Calculated properties

Within HSE06, the (11-20) B₂AsSb surface in R3m, No. 160 (film thickness 3.5 Å) is found to have an E_vac − E_CBM of 3.81 eV. A Sb-on-Mo substitution in a sheet of WMoTe₄ (on 1 of 6 sublattice sites) was studied in PBE, where its density of states N(E) averaged over approximately EF ± 0.4 eV equals 0.353 states/eV per atom. A neutral Si vacancy in NaAlSi in Cmme, No. 67 ((110)-oriented, in-plane biaxial strain of -1%, supercell size 24 atoms) was studied in PBE, where its density of states N(E) averaged over approximately EF ± 0.4 eV equals 0.196 states/eV per atom. Within MACE-MPA-0 (machine-learned potential), the (1 0 0) CoAl surface in Pmmn, No. 59 (film thickness 5.4 Å) is found to have an E_surf of 1.78 J/m². Pd₄Te₅S₃ in R3, No. 146 was studied in PBE, where its density ρ equals 7.169 g/cm3, its mean NN distance equals 2.571 angstrom, its cell parameter a equals 9.149 angstrom, its unit cell dimension c equals 11.12 angstrom, its average bond length from Te to its 4 closest atoms equals 2.707 angstrom and its average bond length from S to its 4 closest atoms equals 2.602 angstrom. Neutral Cu at an interstitial site in Ge₅SiN₈ in I-4, No. 82 (28-atom simulation cell, with respect to the elemental phases) was studied in r2SCAN (remark: doubtful: it includes the strain energy of another functional's geometry), where its formation enthalpy equals 6.34 eV. Within PBE, the (0001) Rh₃Si₂ surface in P-3m1, No. 164 (film thickness 10.1 Å) (remark: doubtful: it includes the strain energy of another functional's geometry) is found to have an E_surf of 1.68 J/m². Within BLYP, GaAlNAs in R3m, No. 160 is found to have a density of states N(E) averaged over approximately EF ± 0.4 eV of 0.144 states/eV per atom. the (0001) β-MoSi₂ surface in P6₂22, No. 180 (film thickness 8.8 Å) was studied in PBEsol, where its mean NN distance equals 2.485 angstrom, its separation of the film's two opposite outermost atomic planes equals 6.633 angstrom and its shortest nearest-neighbor distance equals 2.436 angstrom. θ-Al2O3 in C2/m was studied in MACE-MPA-0 (machine-learned potential), where its atomic volume equals 9.7 Å3/atom. As measured, it has a volume of 9.37 Å³/atom (diffraction). InI in Cmcm, No. 63 was studied in HSE06, where its computed smallest direct gap equals 1.373 eV. TiPtSi₂ in Pmn2₁, No. 31 was studied in MACE-MPA-0 (machine-learned potential), where its polycrystalline shear modulus in the Voigt-Reuss-Hill approximation equals 24.48 GPa and its modulus of elasticity (Hill average) equals 69.57 GPa. A neutral P vacancy in LiFeP in P4/nmm, No. 129 (24-atom simulation cell, with respect to the elemental phases) was studied in r2SCAN (remark: doubtful: it includes the strain energy of another functional's geometry), where its formation enthalpy equals 2.35 eV. GaIn₃O₆ in R3, No. 146 was studied in PBEsol, where its low-frequency dielectric constant equals 13.8. Within PBEsol, the (1 0 0) Cd₅S₂Se₂Te surface in I-4m2, No. 119 (film thickness 4.3 Å) is found to have an E_vac − E_CBM of 3.83 eV. Within PBEsol, the (0 1 0) Ru₂GeSi surface in Pmn2₁, No. 31 (film thickness 11.7 Å) is found to have a vacuum work function of 4.78 eV. LiAgCl2 in R3m was studied in HSE06, where its computed smallest direct gap equals 3.828 eV. Within EAM (force field), CoPtNi in P3m1, No. 156 (remark: without LO-TO splitting) is found to have an ω_max(Γ) of 278 cm^-1. A S-on-Br substitution in a sheet of MoAsBr (on 1 of 12 sublattice sites) was studied in PBEsol, where its substitution energy equals -0.69 eV. A free-standing 2D crystal of SnHfO₃ was studied in MS2, where its E_vac − E_CBM equals 2.09 eV. the (11-20) AlBNSb surface in P3m1, No. 156 (film thickness 5.1 Å) was studied in r²SCAN+rVV10, where its valence band maximum below the vacuum level equals 4.64 eV. Within r2SCAN, the (1 0 0) AlBP₂ surface in C2/m, No. 12 (film thickness 5.9 Å) is found to have an E_surf of 0.72 J/m². Within GFN1-xTB (tight binding), Si₂GeC in P-4m2, No. 115 is found to have a density of states N(E) averaged over approximately EF ± 0.4 eV of 0.109 states/eV per atom. Within PBEsol, a (0 0 1) slab of ferruccite (NaBF₄) (film thickness 13.8 Å) is found to have an E_vac − E_CBM of 1.34 eV.